DFT results

* rhombohedral barium strontium fluoride BaSr₃F₈ (space group R3̄m, rhombohedral), ε_biax = +0.5% in the (0001) plane: DFT-PBEsol out-of-plane strain ε⊥ for the (0001) orientation -0.447 %
* trigonal cobalt zinc silicide Co₃ZnSi₅ (space group P3m1, trigonal): DFT-PBE volume 13.2 Å^3/atom
* tetragonal lithium vanadium oxide Li₄VO₄ (space group I4̄, tetragonal): DFT-PBEsol calculated band gap 0.00 eV
* In4TeSe2S (space group Cm): PBE0@PBE calculated band gap 1.35 eV
* monoclinic Pd₂Ni₂GeSi₃ (space group Pm, monoclinic): DFT-PBE density of states within about 0.2 eV of the Fermi energy 0.299 states/eV per atom
* Al3GaP4 (space group P-43m), +1.6% biaxial strain in the (111) plane, other dimensions held: DFT-PBEsol calculated direct band gap 1.445 eV
* cubic titanium germanide TiGe (space group Fm3̄m, cubic): DFT (LDA) (remark: without LO-TO splitting) ω_max(Γ) 310 cm^-1
* rhombohedral gallium aluminum nitride Ga₄AlN₅ (space group R3m, rhombohedral): SevenNet-0+D3(BJ) (machine-learned potential) K0 193 GPa
* monoclinic Sn₃Ge₃N₈ (space group C2, monoclinic), +0.5% axial strain in the [100] direction: DFT-r2SCAN (remark: doubtful) directionally averaged hole effective mass (harmonic mean) 1.532 m_0
* trigonal V₂Ti₂S₇Se (space group P3m1, trigonal), keeping the V₂Sn₂S₇Se lattice: PBE+D3(BJ) magnetic moment 0.17 μ_B/atom
* orthorhombic HgZn₃Se₂Te₂ (space group Pmm2, orthorhombic), +1.5% uniaxial deformation along [100], cell otherwise fixed: PET-MAD-S 1.6+D3(BJ) (machine-learned potential) lowest optical phonon frequency at Γ (imaginary shown as negative) 27.15 cm^-1
* Ti2HfMoC4 (space group C2/m), -1.2% uniaxial strain along [010]: DFT (LDA) volume 10.3 Å^3/atom
* hexagonal Cr-Al compound CrAl₅ (space group P6₃22, hexagonal): DFT-PBE unit-cell parameter a 4.829 angstrom, c-axis length 8.758 angstrom, density ρ 3.509 g/cm^3, nearest-neighbor distance averaged over all atoms 2.712 angstrom, shortest bond length from Cr to its first coordination sphere 2.706 angstrom, longest center-to-vertex distance in the Cr coordination polyhedron 2.788 angstrom
* tetragonal strontium hafnium zirconium oxide Sr₂HfZrO₆ (space group I4/m, tetragonal): MACE-MPA-0+D3(BJ) (machine-learned potential) volume 13.9 Å^3/atom
* WZ indium monophosphide: DFT-r2SCAN (remark: without LO-TO splitting) ω_max(Γ) 332 cm^-1; vs observed: InP (zinc blende, F-43m): highest zone-centre phonon = 305 cm⁻¹ (single crystal, 300 K, Raman scattering)
* SnO2 (space group P3221): MACE-MPA-0 (machine-learned potential) energy relative to the P6422 phase -47.24 meV per atom
* Sc4AlN5 (space group R-3m), -1.2% uniaxial strain along [0001]: DFT-PBEsol unit-cell parameter a 3.120 angstrom, c-axis length 37.50 angstrom, density ρ 4.362 g/cm^3, nearest-neighbor distance averaged over all atoms 2.183 angstrom, shortest bond length from N to its first coordination sphere 2.115 angstrom, longest center-to-vertex distance in the N coordination polyhedron 2.215 angstrom
* trigonal SiGe₇ (space group P3m1, trigonal), -4.5% axial strain in the [0001] direction: DFT-PBEsol average transverse strain 0.932 %
* indium(II) selenide, freestanding sheet: DFT-PBEsol unit-cell parameter a 4.003 angstrom, length of lattice vector b 11.04 angstrom, nearest-neighbor distance averaged over all atoms 2.644 angstrom, thickness between the outermost atoms 3.376 angstrom, shortest bond length from In to its first coordination sphere 2.644 angstrom, longest center-to-vertex distance in the In coordination polyhedron 2.755 angstrom
* NaN3 (space group C2/m), at 4.5 GPa: rev-vdW-DF2 volume 12.2 Å^3/atom
* SrBiTe₂F, freestanding sheet: DFT-PBEsol electron affinity χ 4.44 eV
* orthorhombic magnesium zinc oxide MgZnO₂ (space group Pmmn, orthorhombic), ε_biax = +2% in the (010) plane: GW (G0W0@PBEsol) calculated band gap 4.06 eV; vs observed: Mg0.5Zn0.5O (alloy): band gap = 4.5 eV (film)
* monoclinic magnesium tin zinc oxide MgSnZn₂O₄ (space group Cm, monoclinic), +3% axial strain in the [001] direction: HSE06@PBE calculated band gap 1.95 eV
* monoclinic Sc₂Ga₃BN₆ (space group Cm, monoclinic): PET-OMat-S (machine-learned potential) formation energy per atom -0.80 eV/atom